Calculated properties

| crystal | symmetry | system | theory | volume [Å³ per atom] | experiment |
|---|---|---|---|---|---|
| GaAl3P2Sb2 | Amm2 | - | GGA-PBEsol | 24.4 | - |
| Co2Rh3Pt2 | C2/m | - | PET-OMat-S (machine-learned potential) | 13.7 | - |
| ordered Sn3.5Si0.5Pb3 | R3m | - | PET-MAD-S 1.6 (machine-learned potential) | 36.8 | - |
| Mg4NiPtS8 | C2/m | - | r²SCAN | 19.4 | - |
| Ir4Sb4TeS3 | R3 | - | LAK | 20.6 | - |
| HfVSb | I4/mmm | - | PET-MAD-S 1.6 (machine-learned potential) | 19.1 | - |
| LiNbO3-type TiMnO3 | - | 7.5 GPa | GGA-PBEsol | 10.1 | TiMnO3 (R-3) at ambient pressure: volume = 10.89 Å³/atom (diffraction) |
| GeBi2S2Te2 | Pmm2 | - | B3LYP | 34.0 | - |
| Hg2Be2SeTe3 | P3m1 | +1.6% biaxial strain in the (10-10) plane | r2SCAN-L | 28.1 | - |
| RbNa2Bi | Fm-3m | - | r²SCAN | 32.1 | - |
| Z-phase NbCrN | - | - | PET-OMat-S (machine-learned potential) | 11.3 | volume = 11.36 Å³/atom (diffraction) |
| BAl6P2As5 | Imm2 | (001) biaxial strain, ε = -0.5% | GFN1-xTB (tight binding) | 20.1 | - |